Simulation summary

According to r2SCAN+SOC, BaGeP₂ (I-42d) has a calculated largest gap near E_F of 0.815 eV and a calculated ε(lowest unoccupied) − ε(highest occupied) of 0.815 eV.
According to r²SCAN, ordered SrZr₀.₅Ti₀.₅O₃ (C2/m) has a calculated largest gap near E_F of 3.080 eV and a calculated ε(lowest unoccupied) − ε(highest occupied) of 3.080 eV.
According to r²SCAN, FeGe₂ (P4₂/mnm) has a calculated largest gap near E_F of 0.240 eV and a calculated ε(lowest unoccupied) − ε(highest occupied) of 0.240 eV. Measurements on FeGe2 (I4/mcm) find a band gap of 0 eV (metallic, no gap).
At the HSE12s level, As₆Ga₅In₂Sb (Imm2) shows a calculated largest gap near E_F of 0.527 eV and a calculated ε(lowest unoccupied) − ε(highest occupied) of 0.527 eV.
According to HSE, a Br-for-S substitution (site 6 of 8) in HfPtS₈Sn₂ (P3m1) (1 out of 24) (remark: doubtful) has a calculated largest gap near E_F of 1.154 eV, a total spin magnetic moment of the cell of 0.500 μB and a largest local magnetic moment (spin contribution) of 0.057 μB.
According to LC-ωPBE, Sn substituting for Pb in galena (PbS) (Fm-3m) (6.25% Sn) (remark: doubtful: the cell, or its vacuum, may be too small for this result) has a calculated largest gap near E_F of 4.380 eV and a calculated ε(lowest unoccupied) − ε(highest occupied) of 4.380 eV. In the lab, undoped PbS (Fm-3m) shows a band gap of 0.41 eV (bulk).
According to HSE, a neutral Se vacancy (site 1 of 2) in Cu₃K₂O₁₂Se₄ (P-1) (42-atom simulation cell) (remark: doubtful) has a calculated largest gap near E_F of 2.039 eV.
According to AM05, a Si-for-Ag substitution in chalcopyrite AgInSe₂ (1 out of 10) (remark: doubtful) has a calculated largest gap near E_F of 0.326 eV. Measurements on undoped AgInSe2 (chalcopyrite, I-42d) find a band gap of 1.24 eV (300 K).
At the TASK level, a Nb-for-Ta substitution in O₅TaV (Pnma) (1 out of 4) shows a calculated largest gap near E_F of 2.819 eV and a calculated ε(lowest unoccupied) − ε(highest occupied) of 2.819 eV.
According to B1WC, a Se-for-Si substitution in stannite-type Cu₂SiTe₄Zn (1 out of 4) (remark: doubtful) has a calculated largest gap near E_F of 0.774 eV and a calculated ε(lowest unoccupied) − ε(highest occupied) of 0.774 eV. When undoped Cu2SiTe4Zn (stannite, I-42m) is measured, the band gap is 1.47 eV (300 K, direct).
According to N12, an In-for-Ge substitution in Ge₃P₄ (P-43m) (1 out of 24) has a calculated largest gap near E_F of 0.327 eV and a calculated ε(lowest unoccupied) − ε(highest occupied) of 0.000 eV.
According to HSE, Si substituting for In (site 1 of 2) in ZnIn2MnO6 (R3) (1 in 8) has a calculated largest gap near E_F of 2.312 eV, a calculated ε(lowest unoccupied) − ε(highest occupied) of 0.000 eV, a total spin magnetic moment of the cell of 13 μB and a largest local magnetic moment (spin contribution) of 3.342 μB.